Ni₃AuIn₄ in Im3̄m; PBEsol (remark: without LO-TO splitting); highest Γ-point phonon frequency 199 cm⁻¹
FrRb2Ag3As2 in R-3m, on the lattice of FrRb2Ag3Sb2; r2SCAN (remark: without LO-TO splitting); highest Γ-point phonon frequency 211 cm⁻¹
Mg₂Al₂S₂Se₃ in P3̄m1, -1.5% uniaxial strain along [1-100]; r2SCAN+D3(BJ) (remark: without LO-TO splitting); highest Γ-point phonon frequency 584 cm⁻¹
ZrWS3Te in P3m1; rVV10 (remark: without LO-TO splitting); highest Γ-point phonon frequency 349 cm⁻¹
Ti2ZnN in P63/mmc; LDA (remark: without LO-TO splitting); highest Γ-point phonon frequency 656 cm⁻¹
FrAu₂CuSe₂ in C2/m; r2SCAN (remark: without LO-TO splitting); highest Γ-point phonon frequency 301 cm⁻¹
V8Pt in I4/mmm; r2SCAN (remark: without LO-TO splitting); highest Γ-point phonon frequency 346 cm⁻¹
Cd₂OTe in I4̄2d, +3% biaxial strain in the (001) plane, other dimensions held; PET-OMat-S (machine-learned potential) (remark: without LO-TO splitting); highest Γ-point phonon frequency 339 cm⁻¹
Zr₃MoCN₃ in Amm2; PBEsol (remark: without LO-TO splitting); highest Γ-point phonon frequency 659 cm⁻¹
LaAgOSe in P4/nmm; PBEsol (remark: without LO-TO splitting); highest Γ-point phonon frequency 427 cm⁻¹
ZrPd3 in Pm-3m, on the lattice of TiPd3; r2SCAN (remark: without LO-TO splitting); highest Γ-point phonon frequency 239 cm⁻¹
CsRb₂MnO₄ in I4̄, on the lattice of CsRb2ReO4; HSE06 (remark: without LO-TO splitting); highest Γ-point phonon frequency 824 cm⁻¹
CaRhAlSi₂ in I4̄m2; MACE-MPA-0 (machine-learned potential) (remark: without LO-TO splitting); highest Γ-point phonon frequency 394 cm⁻¹
Na₂NiO₂ in R3̄m; PBEsol (remark: without LO-TO splitting); highest Γ-point phonon frequency 440 cm⁻¹
Rh2ZnAl in Fm-3m, +2% uniaxial strain along [001]; HSE06 (remark: without LO-TO splitting); highest Γ-point phonon frequency 298 cm⁻¹
3R-WS₂ in R3m, at 1 GPa; r2SCAN+D3(BJ) (remark: without LO-TO splitting); highest Γ-point phonon frequency 440 cm⁻¹; vs lab value: WS2 (P63/mmc) at ambient pressure: highest zone-centre phonon 438.3 cm⁻¹ (powder, 300 K, infrared reflectance)
Sc₂CdO₄ in R3m, on the lattice of Sc2ZnO4; PBEsol (remark: without LO-TO splitting); highest Γ-point phonon frequency 699 cm⁻¹
Ti2CoAl3 in R-3m, at 2 GPa; r2SCAN (remark: without LO-TO splitting); highest Γ-point phonon frequency 561 cm⁻¹
TiRu₂P₂ in I4/mmm; PET-MAD-S 1.6 (machine-learned potential) (remark: without LO-TO splitting); highest Γ-point phonon frequency 587 cm⁻¹
InAl₃Ga₃P₄Sb₃ in Cm, +3% biaxial strain in the (001) plane, other dimensions held; PBEsol (remark: without LO-TO splitting); highest Γ-point phonon frequency 384 cm⁻¹
GaAsS₃Se in P1; r2SCAN (remark: without LO-TO splitting); highest Γ-point phonon frequency 399 cm⁻¹
fluorite-type PtAl₂ in Fm3̄m, +3.38% shear strain between [001] and [110]; vdW-DF-cx (remark: without LO-TO splitting); highest Γ-point phonon frequency 300 cm⁻¹
YPt₂NiB in P4/mmm; GAM (remark: without LO-TO splitting); highest Γ-point phonon frequency 538 cm⁻¹
YNi2Si2 in I4/mmm; HSE06 (remark: without LO-TO splitting); highest Γ-point phonon frequency 383 cm⁻¹
BaH₂ in Pnma; PBEsol (remark: without LO-TO splitting); highest Γ-point phonon frequency 969 cm⁻¹
Ba2LaNbO6 in C2/m, +1% uniaxial strain along [100]; PET-MAD-S 1.6 (machine-learned potential) (remark: without LO-TO splitting); highest Γ-point phonon frequency 744 cm⁻¹
ScTiB₄ in P6/mmm; PET-MAD-S 1.6 (machine-learned potential) (remark: without LO-TO splitting); highest Γ-point phonon frequency 771 cm⁻¹
HfRuCoAl in F4̄3m; r2SCAN (remark: without LO-TO splitting); highest Γ-point phonon frequency 302 cm⁻¹
ScO2 in P-1; r2SCAN (remark: without LO-TO splitting); highest Γ-point phonon frequency 1062 cm⁻¹
BaAgZn₂Ga in Imm2, at 4 GPa; PET-OMAD-S (machine-learned potential) (remark: without LO-TO splitting); highest Γ-point phonon frequency 197 cm⁻¹
ordered BiSbS₁.₅Te₁.₅ in R3̄m, +4.5% shear strain between [1-100] and [0001]; PET-MAD-S 1.6+D3(BJ) (machine-learned potential) (remark: without LO-TO splitting); highest Γ-point phonon frequency 247 cm⁻¹
Na₂TaSBr₅ in I4mm; r2SCAN (remark: without LO-TO splitting); highest Γ-point phonon frequency 480 cm⁻¹